First-principles data

Task: estimate the r2SCAN meta-GGA result for alpha-magnesium antimonide ((0001) biaxial strain, ε = -2.25%).
Answer: theoretical band gap 0.68 eV
In the lab, unstrained Mg3Sb2 (hexagonal, P-3m1) shows a band gap of 0.82 eV.

Task: estimate the DFT (PBE) result for silica (SiO2) (Pna21) (+1.5% uniaxial strain parallel to [001]).
Answer: theoretical band gap 5.56 eV
In experiments on unstrained SiO2 (phase not stated), the band gap is 9.0 eV (indirect).

Task: estimate the vdW-DF result for La2ScAlO6 (P4/mmm).
Answer: theoretical band gap 3.14 eV

Task: estimate the GW (G0W0@PBE) result for tetragonal barium titanate (P4mm).
Answer: theoretical band gap 3.31 eV
Experimentally, it has a band gap of 3.1 eV (powder, diffuse reflectance).

Q: What does r²SCAN+D3(BJ) give for Zn4SiGe3N8 (P1) (+1.2% uniaxial strain parallel to [010])?
A: The theoretical band gap is 2.45 eV.

Task: estimate the revPBE result for half-Heusler titanium cobalt antimonide ((111) biaxial strain, ε = -1%).
Answer: theoretical band gap 1.03 eV

Q: What does r2SCAN meta-GGA give for Tl6TeO6 (R-3)?
A: The theoretical band gap is 1.83 eV.

Task: estimate the r2SCAN meta-GGA result for RbPb2PBr2 (P-6m2) (+2% biaxial strain in the (0001) plane, other dimensions held).
Answer: theoretical band gap 0.45 eV